First-principles data

Ruddlesden-Popper MnSr<sub>2</sub>O<sub>4</sub>, +1.6% equibiaxial strain in (001) / GGA-PBE / magnetic moment per atom: 0.00 μB/atom
Hf<sub>4</sub>NiCo<sub>3</sub> [Im-3m] / GGA-PBE / cell volume per atom: 15.9 Å^3/atom
Mg2AsI [R3m] / GGA-PBEsol / bulk modulus: 24 GPa
SnSr<sub>2</sub>GeF<sub>8</sub> [P4mm] / vdW-DF-C09 / electron band mass: 0.73 m₀
Ga<sub>4</sub>ZnMgO<sub>8</sub> [F-43m], keeping the MgZnAl<sub>4</sub>O<sub>8</sub> lattice / GGA-PBEsol / calculated band gap: 3.50 eV; vs experimental value: unstrained Zn0.5Mg0.5Ga2O4 (alloy, spinel, Fd-3m): optical gap 4.75 eV (single crystal, optical absorption)
In3Al3N4P2 [P3m1], at 6 GPa / GGA-PBE / cell volume per atom: 15.5 Å^3/atom
VHfO<sub>4</sub> [Cmmm] / WC (remark: doubtful: it includes the strain energy of another functional's geometry) / E<sub>form</sub>: -2.98 eV per atom
calcium metavanadate [C2/m], uniaxial strain ∥ [001]: +1% / GGA-PBEsol (remark: doubtful) / cell parameter a: 10.32 Å; vs experimental value: CaV2O6 (C2/m): a = 10.063, b = 3.674, c = 7.04 Å (powder, synchrotron X-ray diffraction, on the paper's own axes)
TiHfSr<sub>3</sub>O<sub>7</sub> [I4mm], uniaxial strain ∥ [001]: -0.75% / GGA-PBEsol / cell parameter a: 4.013 Å / c-axis lattice parameter: 20.29 Å / theoretical density: 6.110 g/cm³ / mean nearest-neighbour distance: 2.117 Å / distance from oxygen to the closest atom in its first coordination shell: 1.908 Å / largest O–ligand distance in the first coordination shell: 2.078 Å
WO3 [P4/nmm], +3% shear strain between [001] and [110] / GGA-PBE / mean nearest-neighbour distance: 1.841 Å / largest W–ligand distance in the first coordination shell: 1.915 Å
Co4GeTi [P-6m2] / GGA-PBE / theoretical density: 8.360 g/cm³ / mean nearest-neighbour distance: 2.387 Å / cell parameter a: 4.049 Å / c-axis lattice parameter: 4.984 Å / avg. NN distance at the Ti site (11 neighbors): 2.536 Å
ReMoW<sub>2</sub>Te<sub>8</sub> [Pm] / rev-vdW-DF2 / E<sub>form</sub>: -0.07 eV per atom
Si5C3Ge2 [I-4m2], -0.8% biaxial strain in the (001) plane / SCAN / electronic density of states near the Fermi level (within about 0.2 eV): 0.206 states/eV per atom
alpha-quartz GeO2 [P3121] / GGA-PBE / cell parameter a: 5.090 Å / c-axis lattice parameter: 5.767 Å / theoretical density: 4.028 g/cm³ / mean nearest-neighbour distance: 1.767 Å / distance from oxygen to the closest atom in its first coordination shell: 1.767 Å / largest O–ligand distance in the first coordination shell: 1.772 Å; vs experimental value: a = 4.99, c = 5.65 Å (α, quartz type (C8)), density 4.25 g/cm³ (hexagonal, 298 K)
InAlN<sub>2</sub> [P-6m2] / PBE+D3(BJ) / cell volume per atom: 17.4 Å^3/atom
GaBNP [P-6m2] / B3LYP / calculated min. direct gap: 1.332 eV
SnSSe, sheet, +2.4% biaxial strain in its plane / HSE06@PBE (remark: doubtful) / ionization energy: 6.72 eV
BiAuAsCl [R3m] / PBE+D3(BJ) / softest optical mode frequency at q = 0 (negative if unstable): -40.79 1/cm
wurtzite gallium arsenide [P6<sub>3</sub>mc], -3% equibiaxial strain in (0001) / GFN1-xTB (tight binding) / softest optical mode frequency at q = 0 (negative if unstable): 43.63 1/cm
rhombohedral lithium niobate [R3c] / MACE-MPA-0 (machine-learned potential) (remark: without LO-TO splitting) / highest optical phonon frequency at Γ: 844 1/cm; vs experimental value: LiNbO3 (R-3): highest zone-centre phonon 738 cm⁻¹ (powder, Raman scattering)
SnZrSr<sub>2</sub>O<sub>6</sub> [I4/m], +2.25% (001) biaxial strain, out-of-plane dimension fixed / rVV10 / calculated min. direct gap: 3.817 eV
CrMo<sub>2</sub>WN<sub>4</sub> [P3m1] / GGA-PBEsol (remark: doubtful) / electronic density of states near the Fermi level (within about 0.2 eV): 0.492 states/eV per atom
VTiSi2 [Cmmm], +1.5% uniaxial strain along [001] / DFT-LDA (remark: doubtful) / average Fermi velocity: 3.272 10⁵ m/s
δ-niobium nitride / MACE-MPA-0 (machine-learned potential) / G<sub>H</sub>: 63.72 GPa / Young's modulus (Voigt–Reuss–Hill average): 179.8 GPa / elastic modulus C<sub>11</sub>: 635.3 GPa / elastic modulus C<sub>12</sub>: 184.8 GPa / elastic modulus C<sub>44</sub>: 17.08 GPa / ν<sub>VRH</sub>: 0.410; vs experimental value: shear modulus 165 GPa (Voigt average of elastic constants measured by neutron scattering), Young's modulus 360 GPa (cubic, 298 K), C11 608 GPa (295 K, neutron scattering), C12 134 GPa (295 K, neutron scattering), C44 117 GPa (295 K, neutron scattering), Poisson's ratio 0.26 (sound velocity)